First-principles data

Task: estimate the phonons alone in PBEsol, at 300 K result for rhombohedral AgAs3 (R-3m, no. 166).
Answer: electron λ_mfp(300 K) 4.2 nm

Task: estimate the r²SCAN result for rhombohedral antimony tritelluride.
Answer: density 6.08 g cm⁻³, decomposition energy ΔEd (compound minus competing phases) -36 meV/atom and energy of cohesion 2.51 eV atom⁻¹
When it is measured, the density is 6.5 g/cm³ (300 K) and the cohesive energy is 2.53 eV per atom (heats of formation).

Q: What does Boltzmann equation in r2SCAN, with Ta's mass set to 92.9 give for wolframite-type scandium tantalate (temperature: 300, mass of: Ta, mass: 92.9)?
A: The wave-like tunneling fraction of the lattice thermal conductivity at 300 K from the Boltzmann transport equation in r2SCAN with the mass of one element altered is 4.52 %, the r2SCAN BTE 4ph share of heat-carrying phonon scattering at T = 300 K with mass substitution on one element is 3.3 %, the Λ50 at 300 K (phonon BTE, r2SCAN, mass of one element changed) is 30.4 nm, the lattice thermal conductivity along the a axis at 300 K from the Boltzmann transport equation in r2SCAN with the atomic mass of one element changed is 10.72 W/mK, the κl,b (300 K, BTE, r2SCAN, mass substitution on one element) is 7.73 W/mK and the phonon thermal conductivity in the c direction at 300 K from the BTE with r2SCAN force constants and one element assigned a different mass is 12.81 W/mK.

Q: What does the bands' velocities (r2SCAN, with PBEsol's spin-orbit correction) give for tetragonal GaZn2Ta (P4/mmm, no. 123)?
A: The unscreened free-carrier plasma energy (r2SCAN meta-GGA, any SOC correction included) is 5.30 eV.

Task: estimate the anisotropic Eliashberg theory in r2SCAN result for Lu3P2Se (P-3m1).
Answer: Tc (anisotropic Eliashberg, r2SCAN) 0.0 K

Task: estimate the r2SCAN+rVV10 result for monoclinic SiP2O7 (P21/c).
Answer: density 3.14 g cm⁻³, decomposition energy ΔEd (compound minus competing phases) -47 meV/atom and energy of cohesion 5.74 eV atom⁻¹
When SiP2O7 (AIII, monoclinic, P21/c) is measured, the density is 3.046 g/cm³ (single crystal, X-ray density, X-ray diffraction).

Q: What does r2SCAN+U give for MgNiF6 (R-3)?
A: The ΔEf is -2.41 eV atom⁻¹.

Task: estimate the r²SCAN result for AgAlBr4 (P-42c).
Answer: density 3.68 g cm⁻³, decomposition energy ΔEd (compound minus competing phases) -40 meV/atom and energy of cohesion 2.99 eV atom⁻¹

Task: estimate the r2SCANh result for trigonal barium cadmium tantalate (P-3m1, no. 164).
Answer: net spin moment 0.00 μB per atom

Task: estimate the isotropic Eliashberg theory in r2SCAN result for Th3P4-type La3S4.
Answer: Tc obtained from the isotropic Eliashberg equations with the r²SCAN functional 16.2 K
As measured, it has a superconducting temperature of 8.25 K (by two different methods).

Task: estimate the r²SCAN result for monoclinic BiTi3Te (P21/m, no. 11).
Answer: density 7.34 g cm⁻³, decomposition energy ΔEd (compound minus competing phases) 35 meV/atom, energy of cohesion 4.18 eV atom⁻¹ and Fermi-level density of states 0.58 per eV per atom

Task: estimate the r²SCAN result for the (103) surface of MnFeAl (P4/nmm).
Answer: vacuum work function 4.64 eV

Task: estimate the r²SCAN result for cubic aluminum antimonide (F-43m, no. 216).
Answer: static dielectric constant ε0 11.5
Experimentally, AlSb (F-43m) has a static permittivity of 11 (300 K).

Q: What does r2SCAN+rVV10 give for orthorhombic GaPrBa2Se5 (Cmc21, no. 36)?
A: The ΔEf is -1.91 eV atom⁻¹.

Task: estimate the Meep, on r2SCAN+rVV10 result for trigonal Sn3In2K (P-3m1, no. 164).
Answer: wire-grid polarizer extinction ratio at 193 nm 1.5 dB and pass-axis transmittance of the wire grid at 193 nm 29 %

Q: What does Boltzmann equation in r2SCAN+U give for monoclinic CuNa2F4 (P21/c, no. 14) (remark: without scattering by spins)?
A: The κ_lat anisotropy ratio (max/min) at 300 K from BTE calculations using r2SCAN with a Hubbard U correction is 1.75, the minimum over directions of the lattice thermal conductivity κl at 300 K from Boltzmann transport using r2SCAN with a Hubbard U correction is 1.76 W/mK and the average lattice thermal conductivity at 300 K (r2SCAN+U) is 2.32 W/mK.

Q: What does r2SCAN, at 300 K with vibrations give for Y2Ni2Al (Immm)?
A: The r2SCAN volume at 300 K including vibrational effects is 18.92 A^3/atom.

Q: What does r2SCAN+rVV10 give for trigonal HgCsBr3 (P3121, no. 152)?
A: The cell volume per atom is 36.0 A^3/atom.
Experimentally, HgCsBr3 (P32) has a volume of 37.04 Å³/atom (296 K, diffraction).

Q: What does r²SCAN give for orthorhombic cadmium tellurate (Pbcn, no. 60)?
A: The lattice contribution to the thermal conductivity at 300 K, maximized over direction (Boltzmann equation, r2SCAN functional) is 6.39 W/mK.

Task: estimate the r²SCAN result for trigonal Nb2Ca4O9 (P-3c1, no. 165).
Answer: bulk elastic modulus 126 GPa

Q: What does r²SCAN give for LaHfPd6 (Fm-3m)?
A: The shear elastic modulus is 70 GPa and the Young's modulus (Y) is 184 GPa.

Task: estimate the Boltzmann equation in r2SCAN result for tetragonal ordered MgSn0.5Si0.5N2 (I-42m, no. 121).
Answer: ratio of coherence conductivity κc to total lattice thermal conductivity κL at 300 K (BTE with the r2SCAN functional) 0.31 %, anisotropy factor κ_lat(max)/κ_lat(min) at T = 300 K from the BTE with the r2SCAN meta-GGA 1.27, minimum over directions of the lattice thermal conductivity κl at 300 K from r2SCAN Boltzmann transport 41.86 W/mK, mean phonon Γ/ω at 300 K (r2SCAN BTE) 0.35 % and lattice thermal conductivity (κxx + κyy + κzz)/3 at 300 K in r2SCAN 49.3 W/mK

Q: What does a thermal average over PBEsol's bands (fitted to HSE06's, with spin-orbit coupling) give for tetragonal Ga2SiTe (P-4m2, no. 115) (carriers: electrons)?
A: The electron conductivity effective mass (HSE06) is 0.333 m₀.

Q: What does HSE give for monoclinic samarium oxymolybdate (remark: 4f levels left out)?
A: The calculated smallest direct gap is 3.69 eV and the calculated band gap with SOC is 3.67 eV.